Within r2SCAN meta-GGA, HfNiSi<sub>2</sub> (space group Pmn2<sub>1</sub>) is found to have an electronic DOS in a window of about ±0.2 eV centered on the Fermi energy of 0.254 states/eV per atom.
Ti<sub>2</sub>TaCu<sub>6</sub> (space group P6/mmm) was studied in MS2, where its calculated electronic band gap equals 0.00 eV.
Cs<sub>4</sub>Br<sub>2</sub>IClF<sub>4</sub> (space group Amm2) was studied in PET-MAD-S 1.6 (machine-learned potential), where its atomic volume equals 31.4 A^3/atom.
Within HSE06 hybrid DFT, PdPtAgGa (space group I4/mmm) (-1% biaxial strain in the (001) plane) is found to have a calculated electronic band gap of 0.00 eV.
Within r2SCAN meta-GGA, CuAgHgSnSe<sub>4</sub> (space group I-4) is found to have an atomic volume of 26.3 A^3/atom.
PtGeSi (space group F-43m) was studied in TM, where its atomic volume equals 16.5 A^3/atom.
Hf3MoN (space group Pm-3m) was studied in rSCAN, where its atomic volume equals 16.9 A^3/atom.
Within MACE-MPA-0 (machine-learned potential), CsLaS<sub>2</sub> (space group R3m) is found to have an atomic volume of 33.3 A^3/atom.
Within r2SCAN meta-GGA, FePt<sub>2</sub>Rh (space group I-4m2) (at 4 GPa) is found to have a wavenumber of the lowest-lying optical phonon at the Brillouin zone centre (negative if imaginary) of 125.9 cm-1.
Within HSE06 hybrid DFT, Y<sub>2</sub>ScGaN (space group P4/mmm) is found to have a calculated electronic band gap of 0.00 eV.
Within RS-DDH, Al<sub>3</sub>SbAs<sub>2</sub> (space group I-4m2) is found to have a calculated direct band gap of 1.730 eV.
LaGa<sub>2</sub> (space group P6/mmm) was studied in optB88-vdW, where its electronic DOS in a window of about ±0.2 eV centered on the Fermi energy equals 0.539 states/eV per atom and its average electron speed at the Fermi level equals 4.567 10⁵ m/s.
LiAgGa<sub>2</sub>Se<sub>4</sub> (space group I-4) was studied in DFT (PBEsol) (remark: doubtful), where its mean clamped-ion dielectric constant equals 7.509 and its orientationally averaged refractive index in the long-wavelength limit equals 2.740.
YSc<sub>3</sub>Cu<sub>4</sub>Si<sub>4</sub> (space group C2/m) was studied in PET-OMat-S (machine-learned potential), where its formation enthalpy equals -0.63 eV per atom.
Sr2PdAlGa2 (space group P-6m2) was studied in DFT (PBEsol), where its ρ<sub>calc</sub> equals 5.012 g/cm3, its mean nearest-neighbour distance equals 2.785 angstrom, its cell parameter a equals 4.361 angstrom, its cell length c equals 9.011 angstrom, its average distance from Ga to its 3 nearest neighbors equals 2.518 angstrom and its average distance from Al to its 3 nearest neighbors equals 2.518 angstrom.
Hf<sub>2</sub>ZrS<sub>6</sub> (space group Cm) (+2% uniaxial deformation along [100]) was studied in HSE06 hybrid DFT, where its atomic volume equals 22.9 A^3/atom.
Hg<sub>2</sub>MgZn<sub>3</sub>S<sub>6</sub> (space group Cm) (sheared by +2.25% between the [001] and [010] axes) was studied in r2SCAN meta-GGA (remark: without LO-TO splitting), where its maximum zone-center phonon frequency (no LO-TO splitting) equals 361 cm-1.
Within HSE06 hybrid DFT, ZrTi<sub>2</sub>ZnIn<sub>2</sub> (space group I4/mmm) is found to have a wavenumber of the lowest-lying optical phonon at the Brillouin zone centre (negative if imaginary) of 73.08 cm-1.
Within HSE06 hybrid DFT, V<sub>2</sub>IrCu (space group P4/mmm) is found to have an atomic volume of 13.2 A^3/atom.
yttrium oxyfluoride (space group F-43m) (constrained to the LaOF lattice) was studied in r2SCAN meta-GGA, where its calculated direct band gap equals 5.483 eV. Experimentally, unstrained YOF (R-3m) has a band gap of 7.2 eV (powder).
PbSnZn<sub>2</sub>Te<sub>4</sub> (space group C2/m) was studied in HSE06 hybrid DFT, where its wavenumber of the lowest-lying optical phonon at the Brillouin zone centre (negative if imaginary) equals -53.48 cm-1.
PbRuTeO<sub>6</sub> (space group P312) ((0001) biaxial strain, ε = -1%) was studied in SevenNet-0 (machine-learned potential), where its atomic volume equals 14.6 A^3/atom.
SrMnGe (space group P4/nmm) (uniaxial strain ∥ [001]: +2%, transverse dimensions constant) was studied in DFT (PBEsol), where its wavenumber of the lowest-lying optical phonon at the Brillouin zone centre (negative if imaginary) equals 80.67 cm-1.
Within HSE06 hybrid DFT, HfTe (space group I4<sub>1</sub>md) (remark: doubtful: it includes the strain energy of another functional's geometry) is found to have a ΔE relative to P-6m2 of 27.88 meV/atom.
Within DFT (PBEsol), WNb (space group P2<sub>1</sub>/m) is found to have an atomic volume of 16.4 A^3/atom.
Within PET-MAD-S 1.6 (machine-learned potential), RaBe<sub>2</sub>As<sub>2</sub> (space group I4/mmm) is found to have an atomic volume of 21.0 A^3/atom.
Within MACE-MPA-0 (machine-learned potential), MnAu<sub>2</sub> (space group Immm) is found to have a wavenumber of the lowest-lying optical phonon at the Brillouin zone centre (negative if imaginary) of 95.47 cm-1.
SrPbTeO<sub>6</sub> (space group P312) was studied in optB86b-vdW, where its formation enthalpy equals -1.68 eV per atom.
Within PBE0, In<sub>3</sub>GaP<sub>3</sub>Sb (space group R3m) (uniaxial strain ∥ [1-100]: +3%, transverse dimensions constant) is found to have a calculated direct band gap of 1.109 eV, a strain energy of 8.704 meV/atom and a uniaxial stress (tension positive) of 3.456 GPa.
TaSe2 (space group R-3m) was studied in rVV10, where its wavenumber of the lowest-lying optical phonon at the Brillouin zone centre (negative if imaginary) equals 132.5 cm-1.
Within DFT (PBEsol), Cu2HgSnTe4 (space group I-42m) (+2.25% biaxial strain in the (001) plane, other dimensions held) is found to have a strain energy of 9.683 meV/atom and an average of the two in-plane principal stresses (tension taken as positive) of 2.221 GPa.
Within HSE06 hybrid DFT, HfZr<sub>3</sub>N<sub>4</sub>Se<sub>2</sub> (space group Cm) is found to have a highest Γ-point phonon frequency of the simulation cell of 686.9 cm-1 and a mixing enthalpy with respect to P-3m1 Hf<sub>2</sub>N<sub>2</sub>Se and P-3m1 Zr<sub>2</sub>N<sub>2</sub>Se of 0.224 meV/atom.